formula, symmetry, case, lab value, functional, remark, result
AlBN2, R3m, -, -, SevenNet-l3i5 (machine-learned potential), -, lowest optical-branch frequency at the BZ center (negative for an imaginary mode) 279.9 1/cm
Sn2TeSSe2, -, sheet, -, PW91, doubtful, work function 5.12 eV
NbSSe, P-3m1, P-3m1 order with 15% unlike pairs, -, PBE+D3(BJ), -, ΔE relative to the P-6m2 ordered structure (30% unlike pairs) 1.383 meV per atom
TaTiN2, Pmm2, -, -, LDA, -, net magnetization 0.00 μ_B/atom
TiGeO4, Pmn21, -, -, LDA+U, -, electron effective mass m* 0.58 mₑ
rock-salt SnTe, Fm-3m, at 1.5 GPa, SnTe (Fm-3m) at ambient pressure: volume = 31.55 Å³/atom (diffraction), MACE-MPA-0 (machine-learned potential), -, mean atomic volume 31.5 Å³ per atom
NbTa2N3, Cm, under biaxial strain of +2% in the (001) plane, -, PBEsol, doubtful, N(E) within ~0.2 eV of EF 0.055 states/eV per atom
Ni3Pd3FeMn, Pmm2, uniaxial strain ∥ [001]: +1.6%, -, PBEsol, -, distance from palladium to the furthest atom in its first coordination sphere 2.671 Å; ⟨ε⊥⟩ -0.589 %
Si2N2O, Cmc21, -1% biaxial strain in the (001) plane, -, MACE-MPA-0 (machine-learned potential), -, E_strain 2.433 meV per atom; mean biaxial stress (tension positive) -3.127 GPa
rock-salt ZrSe, Fm-3m, -, -, PBEsol, -, volumetric mass density 7.112 g/cm^3; average distance from each atom to its closest neighbor 2.708 Å; length of lattice vector a 5.417 Å; Zr-site bond length averaged over the 6 nearest neighbours 2.708 Å
alpha-Zr, P63/mmc, -, -, PBE, doubtful, mean magnitude of the group velocity on the Fermi surface 3.032 10⁵ m/s
Sn2VS6, P-3m1, uniaxial strain ∥ [11-20]: -1%, -, PBE+D3(BJ), -, ⟨ε⊥⟩ 0.299 %
AlGaIn6N8, Pm, -, -, PBEsol, -, length of lattice vector a 5.952 Å; b-axis length 3.437 Å; cell length c 11.21 Å; volumetric mass density 6.500 g/cm^3; average distance from each atom to its closest neighbor 2.057 Å; lattice parameter β (conventional cell) 90.01 deg
PdCoRuSi6, I4mm, -, -, LDA, -, N(E) within ~0.2 eV of EF 0.408 states/eV per atom
PtTe2, P-3m1, -, formation enthalpy = -14 kcal/mol (298 K), r2SCAN+rVV10, -, E_form -0.43 eV atom⁻¹
AlInN2, P3m1, at p = 6 GPa, -, PBEsol, -, lowest optical-branch frequency at the BZ center (negative for an imaginary mode) 137.8 1/cm
PtSi, Pmmn, in the unit cell of NiSi, -, PBEsol, -, total density of states (TDOS) at EF 0.081 states/eV per atom
Sn2Pd2CuAg3, Amm2, -, -, PBEsol, doubtful, N(E) within ~0.2 eV of EF 0.347 states/eV per atom
Ru2Cl3Br3, Pm, "+1% biaxial strain in (001), no Poisson relaxation", -, r2SCAN+D3(BJ)-ATM, doubtful, N(E) within ~0.4 eV of EF 0.577 states/eV per atom
CrN, I4/mmm, -, "CrN (B1-NaCl, Fm-3m): Young's modulus = 400 GPa; CrN (Fm-3m): Poisson's ratio = 0.22 (film)", MACE-MPA-0 (machine-learned potential), -, shear modulus (VRH average) 37.92 GPa; isotropic Young's modulus in the Voigt–Reuss–Hill (VRH) scheme 104.7 GPa; ν_VRH 0.380; isotropic aggregate VP 5.564 km/s; vt (polycrystal) 2.447 km/s; θD^el 400.6 K
Sc2YN3, I4/mmm, -, -, PET-MAD-S 1.6 (machine-learned potential), -, mean atomic volume 12.5 Å³ per atom
TaNaN2, R-3m, in the unit cell of CuTaN2, -, LDA+U, -, harmonic mean of the directional hole effective masses 0.858 mₑ
InGa2P3, P3m1, "-2.25% biaxial strain in (0001), no Poisson relaxation", -, PBEsol, doubtful, electron effective mass m* 0.38 mₑ
SnMn6GeC2, P4/mmm, -, "MnSn0.166667Ge0.166667C0.333333 (alloy, Pm-3m): saturation moment per atom = 0.144 μB (1.8 K, isothermal magnetization M(H))", PBEsol, -, net magnetization 0.59 μ_B/atom